Simulation summary

MgCN2 (R-3m) (-1% equibiaxial strain in (11-20)) was studied in optB86b-vdW, where its computed Eg equals 3.72 eV. Ga2NP (R3m) (-1.5% biaxial strain in the (0001) plane) was studied in r²SCAN, where its lowest zone-centre optic mode frequency (negative when imaginary) equals 70.25 cm^-1. Within PBEsol, Al2InFe (I4/mmm) is found to have a bulk modulus of 119 GPa. SiSe2 (I-42d) was studied in r²SCAN, where its enthalpy of formation equals -0.51 eV atom⁻¹. In the lab, SiSe2 (Ibam) shows a formation enthalpy of -180 kJ/mol (298 K, thermochemical tables). ZnP2 (P63/mmc) was studied in MACE-MPA-0 (machine-learned potential), where its enthalpy of formation equals 0.11 eV atom⁻¹. Experimentally, ZnP2 (phase not stated) has a formation enthalpy of -101.7 kJ/mol (298 K). Within EV93, AuSr2N (R-3m) is found to have a conduction-band effective mass of 0.20 m₀. CuPdSr2N (P4/mmm) was studied in HSE12, where its lowest zone-centre optic mode frequency (negative when imaginary) equals 53.64 cm^-1. Within r²SCAN, Cd2Rh3Nb (P4/mmm) is found to have a ρ of 10.67 g/cm3, an avg. NN distance rNN of 2.720 angstrom, a unit cell dimension a of 3.224 angstrom, a c of 9.379 angstrom and an average distance from the Cd site to its 8 nearest neighbors of 2.808 angstrom. PbAg3Ba (I4mm) was studied in HSE06, where its density of states within about 0.2 eV of the Fermi energy equals 0.400 states/eV per atom. TaAl (Cmcm) was studied in LDA, where its average volume per atom equals 16.0 Å³/atom. Within CHGNet 0.3.0+D3(BJ) (machine-learned potential), Sc3Al2N5 (R-3m) (+3% biaxial strain in the (0001) plane) (remark: without LO-TO splitting) is found to have a top zone-centre optical mode of 630 cm^-1. CaHfCu4Al2 (P-6m2) was studied in PBEsol, where its average volume per atom equals 16.1 Å³/atom.